With PBEsol, we obtain for TiTaNbN3 (space group Pmm2) (under uniaxial strain of +1% in the [001] direction) a lattice constant a of 2.900 Å, a lattice constant b of 8.402 Å, a lattice constant c of 5.094 Å, a density of 9.731 g/cm³, a mean distance to the nearest neighbour of 2.182 Å and a shortest distance from Ta to its first shell of neighbours of 2.178 Å.
Calculations on SnGe3Te4 (space group Cm) with r²SCAN (remark: doubtful: it includes the strain energy of another functional's geometry) yield a formation energy of -0.07 eV per atom.
With PET-OMat-S+D3(BJ) (machine-learned potential), we obtain for β-Sb2Te3 (space group C2/m) a volume of 31.1 Å³ per atom. In experiments on Sb2Te3 (R-3m), the volume is 31.97 Å³/atom (302 K, diffraction).
With r²SCAN, we obtain for YNi2Si2 (space group I4/mmm) (uniaxially strained by +2% along [001], zero transverse strain) a calculated band gap of 0.00 eV.
With PET-OMat-S (machine-learned potential), we obtain for spinel iron chromium sulfide (space group Fd-3m) (-1% (001) biaxial strain) (remark: not the ground state) a volume of 17.5 Å³ per atom. Measurements on unstrained FeCr2S4 (Fd-3m) find a volume of 17.85 Å³/atom (diffraction).
With MACE-MPA-0 (machine-learned potential), we obtain for CuGa2SiN4 (space group P-6m2) (+1.5% (0001) biaxial strain) an energy relative to the unstrained cell of 6.252 meV/atom and a mean in-plane stress, positive in tension of 6.125 GPa.
With PBE, we obtain for CrVO3 (space group R32) (+2% biaxial strain in the (0001) plane) a largest spin moment on one atom of 2.654 μB, an energy relative to the unstrained cell of 5.060 meV/atom and a mean in-plane stress, positive in tension of 4.385 GPa.
Calculations on Zr2V (space group P-6m2) with SevenNet-0 (machine-learned potential) yield a bulk modulus of 99 GPa.
With PBEsol, we obtain for La2ScAlO6 (space group P4/mmm) (at 3 gigapascals) a volume of 11.7 Å³ per atom.
Calculations on YAgGe (space group P-62m) with PET-MAD-S 1.6 (machine-learned potential) yield a bulk modulus of 84 GPa.
With PBE+U, we obtain for K2Na6Ni5O10 (space group Cm) a lattice constant a of 8.735 Å, a lattice constant b of 13.99 Å, a lattice constant c of 5.843 Å and a β of the conventional cell of 112.8 °.
Calculations on C3GeSi6 (space group R3m) with GFN1-xTB (tight binding) yield a bulk modulus of 118 GPa.
Calculations on InGaSbAs (space group P3m1) with PBE+D3(BJ) yield a volume of 28.8 Å³ per atom.
With r2SCANh, we obtain for SrSnCrNbO6 (space group F-43m) (remark: not the ground state) a calculated band gap of 2.69 eV.
Calculations on ZrMoS4 (space group P-6m2) with GFN1-xTB (tight binding) (remark: doubtful: it relaxed to a cell whose proportions differ from the given one's by over 8%) yield a calculated smallest direct gap of 0.807 eV.
Calculations on ScGa2In3N6 (space group C2/m) with PBE0 yield a calculated band gap of 2.79 eV.
With rVV10, we obtain for As3Ga3N4Sb2 (space group P3m1) a calculated band gap of 0.00 eV.
Calculations on TaNbN2 (space group Pmm2) (Pmm2 configuration, 33% heteroatomic pairs) with LDA yield a calculated band gap of 0.00 eV.
Calculations on GeSb2SeTe3 (space group R3m) (-1.5% (0001) biaxial strain) with rVV10 yield a lattice constant a of 4.225 Å, a lattice constant c of 41.96 Å, a density of 5.974 g/cm³, a mean distance to the nearest neighbour of 2.956 Å, a shortest distance from Sb to its first shell of neighbours of 2.865 Å and a longest distance from Sb to its first shell of neighbours of 3.218 Å.
With HSE06, we obtain for Li5PS4Cl2 (space group Amm2) (-1.5% uniaxial strain along [010]) a calculated smallest direct gap of 3.991 eV.
With PBEsol, we obtain for luzonite-type In3GaAs4 (space group P-43m) (+1.5% biaxial strain in the (001) plane) a volume of 27.1 Å³ per atom.
Calculations on an atomically thin sheet of MoSTe (biaxial strain ε∥ = -2%) with Stillinger-Weber (force field) yield an energy relative to the unstrained cell of 8.593 meV/atom and a mean in-plane stress, positive in tension of -2.200 N/m.
With vdW-DF-cx, we obtain for InS (space group P63/mmc) a calculated band gap of 0.74 eV. Measurements on InS (β, orthorhombic, Pnnm) find a band gap of 2.07 eV (indirect).
With GW (G0W0 from PBE), we obtain for CaCdZnS3 (space group P3m1) a calculated smallest direct gap of 2.474 eV.
With PBEsol, we obtain for wurtzite GaAs (space group P63mc) a shear modulus (Hill average) of 41.72 GPa, a Young's modulus (Hill average) of 104.2 GPa, an elastic constant C11 of 129.8 GPa, an elastic constant C12 of 46.39 GPa and an elastic constant C13 of 29.26 GPa. In experiments on GaAs (F-43m), the shear modulus is 46.6 GPa and the Young's modulus is 116 GPa.
With MACE-MPA-0 (machine-learned potential), we obtain for La2CuTiS6 (space group Fm-3m) (remark: without LO-TO splitting) a highest zone-center phonon of 423 cm⁻¹.
Calculations on ilmenite-type LiTaO3 (space group R-3) with MACE-MPA-0 (machine-learned potential) yield an energy relative to the C2/c structure of -13.98 meV/atom.
With PBEsol, we obtain for InAlO3 (space group R3m) (remark: doubtful: it includes the strain energy of another functional's geometry) a formation energy of -2.32 eV per atom.
With PBE+D4, we obtain for GaAl5As6 (space group Pmm2) a hole mass (harmonic mean over directions) of 0.199 m_e.
With PET-OMat-S (machine-learned potential), we obtain for W4Cr2CN (space group P-3m1) (remark: without LO-TO splitting) a highest zone-center phonon of 658 cm⁻¹.
Calculations on ZnSiN2 (zinc silicon nitride) (space group R3m) with LDA yield a lowest optical phonon at the zone centre (negative if imaginary) of 168.5 cm⁻¹.
With PBE, we obtain for B4 zinc(II) oxide (-0.8% (0001) biaxial strain) (remark: without LO-TO splitting) a highest zone-center phonon of 547 cm⁻¹. Measurements on ZnO (P63mc) find a highest zone-centre phonon of 552 cm⁻¹ (the silent B1 mode, at 10 K, by inelastic neutron scattering, on a single crystal).